- C49 ZrSi2, +2% (010) biaxial strain, out-of-plane dimension fixed: MVS theoretical band gap E_g 0.0 eV [experiment: unstrained ZrSi2 (Cmcm): band gap 0 eV (metallic, no gap)]
- tetragonal Ba2AlO3Br in #129: MACE-MPA-0 (machine-learned potential) min. optical phonon freq. at Γ (imag. as negative) 30.02 cm⁻¹
- tetragonal Ti5Te4 in #87, under biaxial strain of -0.8% in the (100) plane: PET-OMat-S (machine-learned potential) atomic volume 22 Å³ per atom [experiment: unstrained Ti5Te4 (I4/m): volume 21.65 Å³/atom (diffraction)]
- Y6WSe12 in R-3: r2SCAN orientationally averaged effective hole mass (harmonic average) 0.462 m0
- V2MoGe2 in P4/mbm, +2% biaxial strain in the (110) plane, other dimensions held: HSE06 theoretical band gap E_g 0.0 eV
- trigonal TiNi2Si6 in #164: LDA (remark: doubtful: it includes the strain energy of another functional's geometry) formation energy per atom -0.4 eV per atom
- orthorhombic Ni2In in #63, +3% uniaxial deformation along [100], cell otherwise fixed: r2SCAN avg. NN distance r_NN 2.580 Å, smallest first-neighbour distance of nickel 2.577 Å, maximum first-shell bond length around nickel 2.888 Å
- orthorhombic Ag3PSe4 in #31, under biaxial strain of +1.5% in the (001) plane: r2SCAN E_strain 2.563 meV/atom, direction-averaged in-plane stress σ_ip (positive for tension) 1.151 GPa
- KNiO6I in P312, +1.2% uniaxial strain along [0001]: PBEsol theoretical smallest valence-to-conduction band gap at the same k-point 1.255 eV
- hexagonal W3Co2Al3 in #189, +2.4% (11-20) biaxial strain, out-of-plane dimension fixed: HSE06 theoretical band gap E_g 0.0 eV
- rhombohedral Tl4MnSnF12 in #166, under 8 GPa pressure: LDA max. atomic spin moment m_s 2.762 μB
- orthorhombic Hf3GeO in #63: r2SCAN density of states N(E) averaged over approximately E_F ± 0.2 eV 0.271 states/eV per atom
- ε-CoSi, under biaxial strain of +1.5% in the (110) plane: N12 E_strain 5.730 meV/atom, direction-averaged in-plane stress σ_ip (positive for tension) 5.806 GPa
- TaZrSe2 in P63/mmc: rev-vdW-DF2 atomic volume 22 Å³ per atom
- tetragonal MgScHf in #107: PBEsol density of states N(E) averaged over approximately E_F ± 0.2 eV 0.778 states/eV per atom, Fermi-surface average of v_F 2.751 10⁵ m/s, arithmetic mean of the Voigt and Reuss shear moduli 39.40 GPa, polycrystalline Young's modulus (Hill) 98.21 GPa, c11 124.9 GPa, c12 27.78 GPa
- triclinic C2H6N10O2 in #2, under biaxial strain of +2% in the (001) plane: B1WC theoretical band gap E_g 4.7 eV
- tetragonal Sr2CdAl7 in #115: OFR2 formation energy per atom -0.3 eV per atom
- tetragonal FeNi6Ge in #123: MACE-MPA-0 (machine-learned potential) arithmetic mean of the Voigt and Reuss shear moduli 87.22 GPa, polycrystalline Young's modulus (Hill) 227.9 GPa, c11 277.8 GPa, c12 156.2 GPa, c13 159.8 GPa, c33 260.6 GPa
- tetragonal RbLiCoSe2 in #119: PBEsol+SOC (remark: not the ground state) density of states N(E) averaged over approximately E_F ± 0.2 eV 0.591 states/eV per atom, max. atomic spin moment m_s 2.033 μB, maximum absolute m_orb over all atomic sites 0.186 μB
- triclinic Sb4Ta2O11 in #2, under biaxial strain of -1.5% in the (001) plane: AK13 orientationally averaged effective hole mass (harmonic average) 3.010 m0
- rhombohedral CrHfF6 in #148: HSE06 max. atomic spin moment m_s 3.720 μB
- orthorhombic Sr3Al2Ge2 in #71, under biaxial strain of -0.75% in the (100) plane: LDA density of states N(E) averaged over approximately E_F ± 0.2 eV 0.291 states/eV per atom
- monoclinic Ba2MnP2O8 in #12, under biaxial strain of -1.6% in the (001) plane: r2SCAN max. atomic spin moment m_s 4.274 μB, E_strain 4.154 meV/atom, direction-averaged in-plane stress σ_ip (positive for tension) -2.596 GPa
- Nb3AlN in Cmcm: PBEsol incompressibility 208 GPa